Calculations on chalcopyrite MgGeP2 with r2SCAN+rVV10 with independent particles and HSE06's gap, at long wavelengths yield a Δn(ω→0) in the IPA of 0.042 and an independent-particle refractive index in the long-wavelength limit of 2.87.

Calculations on D019 WIr3 with r²SCAN yield an average volume per atom of 14.4 A^3/atom. When WIr3 (P63/mmc) is measured, the volume is 14.35 Å³/atom (diffraction).

Calculations on Mg3HgO4 (100) (Pm-3m) with r2SCAN+rVV10 yield a specific surface energy of 0.59 J/m^2.

With Boltzmann equation in the hybrid HSE06, we obtain for AlCrO3 (R-3) (temperature: 300) a mean ratio of phonon linewidth to phonon frequency at 300 K from the Boltzmann equation with HSE06 force constants of 0.65 % and a ratio of coherences' conductivity κC to total lattice thermal conductivity at 300 K (Boltzmann equation, HSE06) of 0.97 %.

Calculations on SrY2O4 (Pnma) with r²SCAN yield a high-frequency dielectric constant of 3.85, a lowest optical phonon frequency at Γ of 71 cm^-1 and an ω_max(Γ) with LO–TO splitting of 628 cm^-1.

Calculations on YPt4Ga6 (P-6m2) with Meep, on r2SCAN yield a WGP ER (λ = 365 nm) of 24.1 dB and a wire-grid polarizer transmittance at 365 nm of 65 %.

Calculations on CuNbO3 (C2/m) with HSE yield a net spin moment of 0.00 μ_B/atom.

With r2SCAN+rVV10, we obtain for Ga5As3Se3 (Cm) an E_f of -0.54 eV/atom.

With r²SCAN, we obtain for Cu4AuAl (C2/m) a ρph(300 K) along the best-conducting direction (r2SCAN) of 4.65 μΩ·cm.

Calculations on HfZrN2 (P63/mmc) with Eliashberg theory (on r2SCAN's linear response, with PBEsol's spin-orbit correction) yield a γ (r2SCAN, with SOC correction if any) of 0.63 mJ/(mol K²), an anisotropic Eliashberg Tc with the r2SCAN functional (incl. SOC correction, if any) of 0.0 K, a λ of 0.108, an isotropic Eliashberg Tc (r2SCAN, SOC-corrected where applicable) of 0.0 K, a product λ⟨ω²⟩ of EPC constant and mean square phonon frequency in r2SCAN, with any SOC correction of 216 meV² and an ω_log of 33.2 meV.

Calculations on RbMnBr3 (P63cm) with r2SCAN+U+rVV10, at 300 K with vibrations yield a V(300 K) from r2SCAN+U including phonons of 31.70 A^3/atom. When RbMnBr3 (P63/mmc) is measured, the volume is 31.55 Å³/atom (diffraction).

With r2SCANh, we obtain for BaNb2O6 (Pbam) a static dielectric constant of 97.0. In the lab, BaNb2O6 (orthorhombic) shows a static permittivity of 30 (ceramic, microwave frequency).

With r²SCAN, we obtain for CaNdB12 (Fm-3m) a difference in reflectivity between polarization directions at a wavelength of 633 nm of 0 points, a ⟨ε2^inter⟩ (λ = 800–2500 nm) of 9.0, a mean absorption cross section per unit volume of a small sphere in water at wavelengths from 700 to 1350 nm of 22.3 μm² per μm³ and a mean absorption cross section per unit volume of a small sphere in water at wavelengths from 400 to 700 nm of 4.7 μm² per μm³.

Calculations on GaAl2N3 (Cm) with r2SCAN with the gap of HSE06, with independent particles yield an imaginary part of the film's refractive index at 365 nm of 0.00 and a Re(ñ) of the film at 365 nm of 2.18.

With r²SCAN, we obtain for La2AlTe (C2/m) a crystallographic density Dx of 5.50 g/cm³, an energy relative to the most stable decomposition products of 189 meV atom⁻¹, a crystal binding energy relative to isolated atoms of 4.39 eV/atom and a DOS(EF) of 0.57 per eV per atom.

Calculations on delafossite CuFeO2 with Boltzmann equation in r2SCAN+U yield a mode-averaged phonon linewidth normalized by frequency at 300 K in r2SCAN with a Hubbard U correction of 2.0 %.